MgZn3O4 (space group No. 121), Fe at the Zn position (site 2 of 2), 1 in 12 by PBE -> substitution energy 1.26 eV
h-BN-type MgO, (0001) surface, 10.6 Å film by r2SCAN -> ionization potential 5.81 eV [lab value: MgO (Fm-3m): ionisation energy 9.1 eV (UPS)]
Ni3Sn2Sb2 (space group C2/m), (001) surface, 15.1 Å film by r2SCAN -> density of states within about 0.2 eV of the Fermi level 0.412 states/eV per atom
Si3GeC2 (space group Cc), (010) surface, 15.2 Å film by PBE+D3 -> work function 4.80 eV
PbSnTe2 (space group No. 166), (11-20) surface, 6.8 Å film by PBEsol -> surface energy 0.49 J/m2
3R-NbSe2, freestanding sheet, 4 layers by PBE -> work function 5.57 eV [lab value: NbSe2 (P63/mmc): work function 5.9 eV]
KMgBi (space group No. 129), (100) surface, 9.7 Å film by PBEsol -> ionization potential 3.46 eV
K2RuMoO6 (space group No. 123), neutral H in an interstitial position, 30-atom cell, from the pure elements by r2SCAN -> formation energy -0.19 eV